First-principles data

When the (110) surface of WSnTe4 [Imma] (11.1 Å film) is calculated with PBEsol, the calculated band gap is 0.0 eV. We ran PW91 on Sr2ZrTiO6 [Fm-3m] and found that its calculated band gap is 2.6 eV. When Cu2ZnSnSe2S2 [P1] is calculated with WC (remark: doubtful: the gap is so narrow that the bands may be crossed or inverted), the calculated band gap is 0.0 eV. When the (101) surface of Bi2O2Se [I4/mmm] (7.5 Å film) is calculated with LDA, the calculated band gap is 1.6 eV. We ran HSE06+D3(BJ) on Na3AsS2Se2 [P21] and found that its calculated band gap is 1.8 eV. We ran HSE06@PBE on KNaTaNbO6 [F-43m] and found that its calculated band gap is 3.7 eV. We ran PBE+D4 on Na2Au [I4/mcm] and found that its calculated band gap is 0.0 eV. We ran HSE06 on the (11-20) surface of Al4P3As [R3m] (3.9 Å film) and found that its calculated band gap is 2.9 eV. We ran r2SCAN on an ultrathin sheet of ZrTi2SnS8 [P2] (2 layers) (remark: doubtful: the cells may differ in a second way, such as a distortion that only some of them made, so their differences needn't come from the stated change) and found that its calculated band gap is 0.6 eV. When bulk Re3Se4Cl (P-1) is measured, the band gap is 1.58 eV (scanning tunnelling spectroscopy). We ran LDA on an ultrathin sheet of Re3Se4Cl [P-1] (2 layers) and found that its calculated band gap is 1.0 eV. When the (110) surface of GeSiO4 [C2221] (5.0 Å film) is calculated with vdW-DF-cx, the calculated band gap is 4.4 eV. We ran PBEsol on the (100) facet of tetragonal MgH2 (20.1 Å film) and found that its calculated band gap is 3.1 eV.